PBE+D3(BJ) predicts that 1T-TaSe₂ (space group P-3m1, #164) has a min. optical phonon freq. at Γ (imag. as negative) of 156.9 cm-1. HSE03 gives a two-dimensional (2D) nanosheet of Hf3 S1 Se7 Zr1 a conduction band minimum below the vacuum level of 5.0 eV. DFT-PBEsol gives monoclinic Ag1 H2 Li1 O2 (space group Pm, #6) (external pressure of 4 GPa) a maximum distance from Li to its first-shell neighbors of 1.879 Å and a volume change of -9.186 %. DFT-PBEsol predicts that rhombohedral potassium lithium tantalum oxide KLiTa₂O₆ (space group R3, #146) ((0001) biaxial strain, ε = +1.5%) has a strain energy per atom of 2.325 meV atom⁻¹ and an average in-plane stress (tensile positive) of 2.438 GPa. r2SCAN+D3(BJ) predicts that orthorhombic Al1 B6 N7 (space group Fmm2, #42) has a ΔEf of -1.3 eV per atom. PET-OMat-S (machine-learned potential) gives trigonal ordered Zn₀.₅Hg₀.₅S (space group P3m1, #156) (remark: without LO-TO splitting) a highest optical phonon frequency at Γ of 308 cm-1. DFT-r2SCAN gives cubic cadmium zinc gallium oxide CdZnGa₄O₈ (space group F-43m, #216) (external pressure of 20 GPa) a computed Eg of 3.2 eV. MACE-MPA-0 (machine-learned potential) predicts that AlScO3 (space group Pm-3m) has a bulk modulus B0 of 216 GPa. Experiment gives AlScO3 (Pnma) a bulk modulus of 218 GPa (isothermal equation of state from diffraction to 5.2 GPa). DFT-r2SCAN gives CdZn4SSe4 (space group R3m) (remark: doubtful: it includes the strain energy of another functional's geometry) a ΔEf of -0.8 eV per atom. DFT-PBE gives tetragonal zircon BiVO₄ (uniaxial [110] strain of -2.4%) a conduction-band effective mass of 1.21 m_0. DFT-r2SCAN predicts that rhombohedral C1 Ge4 Si4 Sn1 (space group R3m, #160) has a DOS near EF (about ±0.2 eV) of 0.093 states/eV per atom. PBE+D3(BJ) predicts that hexagonal copper magnesium selenide CuMgSe₂ (space group P-6m2, #187) (with the lattice vectors of CuMgS₂) has a DOS near EF (about ±0.4 eV) of 0.369 states/eV per atom. DFT-r2SCAN gives monoclinic C5 Ge1 Si4 Sn2 (space group Cm, #8) a ΔEf of 0.2 eV per atom. DFT-PBE predicts that monoclinic Al2 As3 Ga2 Sb1 (space group Cm, #8) has an orientationally averaged effective hole mass (harmonic average) of 0.097 m_0. vdW-DF-C09 gives monoclinic Bi2 Sb2 Se3 Te3 (space group Cm, #8) a ΔEf of -0.2 eV per atom. DFT-PBEsol gives face-centered cubic Pt a crystal density of 21.60 g/cm³, a nearest-neighbor distance averaged over all atoms of 2.768 Å, a lattice constant a of 3.915 Å and an average distance from the Pt site to its 12 nearest neighbors of 2.768 Å. Experimentally, it has a density of 21.45 g/cm³ (pure) and a = 3.9 Å (fcc, 298 K). DFT-PBEsol predicts that TaZrCu (space group I4mm) has a ΔEf of 0.0 eV per atom. DFT-PBEsol predicts that rhombohedral iron oxide Fe₂O₃ (space group R-3c, #167) ((0001) biaxial strain, ε = -1%) has a DOS near EF (about ±0.2 eV) of 0.794 states/eV per atom, a spin polarization near EF of -97.79 %, a highest spin moment of any atom of 0.932 Bohr magnetons, a strain energy per atom of 2.091 meV atom⁻¹ and an average in-plane stress (tensile positive) of -3.343 GPa. When unstrained Fe2O3 (α, R-3c) is measured, the ordered moment is 4.9 μB (for Fe, 4.2 K). PBE+U predicts that monoclinic potassium thallium vanadium oxide K₅TlV₂O₇ (space group Pc, #7) has a lattice constant a of 6.560 Å, a unit-cell parameter b of 9.471 Å, a cell length c of 11.29 Å and a β (conventional cell) of 122.6 deg. optB88-vdW gives triclinic Cl3 In4 P3 (space group P-1, #2) ((001) biaxial strain, ε = +2%) a computed Eg of 0.0 eV. SevenNet-0 (machine-learned potential) gives trigonal Al2 As1 Ga1 Sb2 (space group P3m1, #156) ((0001) biaxial strain, ε = -1.5%) (remark: without LO-TO splitting) a highest optical phonon frequency at Γ of 320 cm-1. DFT-PBE predicts that orthorhombic ordered Sn₀.₅Ge₀.₅O₂ (space group Cmmm, #65) (uniaxial [010] strain of +1.5%) has a min. optical phonon freq. at Γ (imag. as negative) of 122.2 cm-1. DFT-PBE predicts that Sr2OBr2 (space group Cmmm) has a mean atomic volume of 27 Å3/atom. DFT-r2SCAN gives tetragonal hafnium nitride Hf₈N₅ (space group P-4m2, #115) (uniaxial [001] strain of +3.6%) (remark: doubtful) a strain energy per atom of 15.62 meV atom⁻¹.